Simulation summary

TmYO2(O2) [Cm], (001) surface | r2SCAN | surface energy 1.13 J/m2
Fe3N [C2221] | r2SCAN | V/N 10.5 Å³ per atom; vs measured: Fe3N (P6322): volume = 10.58 Å³/atom (diffraction)
NbMoO5 [Cm], temperature: 300 | r2SCAN+U (remark: without scattering by spins) | lattice thermal conductivity along the most conductive direction at 300 K (BTE, r2SCAN+U) 13.05 W m⁻¹ K⁻¹ | r2SCAN+U BTE mean phonon thermal conductivity at 300 K neglecting phonon-isotope scattering 10.24 W m⁻¹ K⁻¹ | κL along a at 300 K (BTE, r2SCAN+U) 8.32 W m⁻¹ K⁻¹ | κ_lat,b (300 K, BTE, r²SCAN+U) 13.05 W m⁻¹ K⁻¹ | r²SCAN+U Boltzmann transport lattice thermal conductivity κ_lat along [001] at 300 K 9.08 W m⁻¹ K⁻¹
rhombohedral lutetium bismuth oxide LuBiO3 [R3c] | G0W0@r2SCAN (with r2SCAN's spin-orbit coupling added) | calculated Eg^dir (G0W0+SOC) 4.20 eV | calculated direct QP gap minus fundamental QP gap (G_0W_0, SOC included) 0.13 eV
RbScS2 [R-3m], (10-11) surface | r2SCAN | surface energy 0.46 J/m2
triclinic LiBe5NOF12 [P1] | HSE06+D3 | V/N 11.8 Å³ per atom
tetragonal vanadium aluminum hydride V3AlH [P42/mnm], (101) slab | r2SCAN | work function 4.16 eV
trigonal GaGeSe [P3m1], (11-20) slab | r2SCAN+D4 | surface energy 0.84 J/m2
zinc-blende beryllium oxide | r2SCAN | V/N 6.9 Å³ per atom; vs measured: BeO (P63mc): volume = 6.90 Å³/atom (diffraction)
hexagonal ordered Hf0.5Ti0.5N [P63/mmc] | PBEsol | V/N 10.3 Å³ per atom
trigonal GeSbTe [P3m1] | r2SCAN+rVV10 | calculated band-gap energy 0.14 eV
monoclinic Ag2BiNi2V2O8(AsO4) [Cc] | r2SCAN+U | V/N 12.7 Å³ per atom
triclinic C10H17 [P-1], (110) slab | r2SCAN+rVV10 | surface energy 0.11 J/m2
monoclinic Al2Ge3O9 [Cm] | HSE06 | calculated min. direct gap 4.39 eV | theoretical density 4.86 g/cm3
cubic Ta2WRe intermetallic [Fm-3m], wavelength: 633, thickness: 10 | r2SCAN | minimum plasma frequency over polarization directions 6.96 eV | intermediate-to-maximum principal plasma frequency ratio 1 | reflectance R at λ = 633 nm 54 % | localised surface plasmon Q factor (−ε1/ε2) for 633 nm light 0.08 | color coordinate L* 76 | a* (+ red, − green) 3
LiInSi [F-43m], (110) surface | r2SCAN+rVV10 | work function 3.84 eV
orthorhombic CsDySb2Te5 [Pnma], temperature: 300 | Boltzmann equation in r2SCAN+rVV10 | mean κ_lat at T = 300 K obtained by solving the phonon Boltzmann equation with r2SCAN force constants 0.54 W m⁻¹ K⁻¹ | lattice contribution to the thermal conductivity along the least conducting axis at 300 K, calculated by solving the BTE with the r²SCAN functional 0.33 W m⁻¹ K⁻¹ | max-to-min anisotropy ratio of the phonon thermal conductivity at 300 K from r²SCAN BTE calculations 2.92 | mean relative phonon linewidth at 300 K (dispersion-corrected r2SCAN) 4.1 % | relative coherence contribution to the lattice thermal conductivity at 300 K (dispersion-corrected r2SCAN) 33 %
BaOsIrB2 [I-4m2] | r2SCAN | modulus of rigidity (G) 50 GPa | Young's modulus (Y) 129 GPa
cubic manganese tantalum telluride MnTaTe [F-43m] | a fit to the RPA's screening (on r2SCAN's bands) | range-separation parameter 1.46 Å⁻¹
Nd3Ni2TaO9 [P21/c] | r2SCAN+U | MFP above which phonons contribute half of κL at 300 K from the Boltzmann transport equation with r²SCAN+U 37.5 nm | four-phonon scattering fraction for heat-carrying modes at 300 K from the Boltzmann transport equation with r2SCAN+U 3.8 %
trigonal LiCa3Mg5P5S [P3m1], gap: G0W0, wavelength: 589, thickness: 500 | r2SCAN with independent particles and G0W0's gap, where absorption reaches 1 per μm (remark: by direct transitions alone, 2.11 eV above the indirect gap) | absorption onset (α = 1 μm⁻¹) 3.73 eV
rhombohedral ordered Sb2Se2.5S0.5 [R3m] | r2SCAN+rVV10 | theoretical density 5.69 g/cm3 | decomposition energy (negative if stable) 33 meV atom⁻¹ | crystal binding energy relative to isolated atoms 3.04 eV per atom
monoclinic Tl2BeSiS4 [C2] | an independent-particle absorption spectrum (r2SCAN, shifted to HSE06's gap) | calculated energy of the absorption threshold above the fundamental gap 0.10 eV | 589 nm birefringence 0.087 | refractive index n (λ = 589 nm) 2.52
cubic barium magnesium iridium oxide Ba2MgIrO6 [Fm-3m], temperature: 300 | Boltzmann equation in the hybrid HSE06 | mean ratio of phonon linewidth to phonon frequency at 300 K from the Boltzmann equation with HSE06 force constants 2.01 % | relative coherence contribution to the lattice thermal conductivity at 300 K (BTE, HSE06) 3.10 %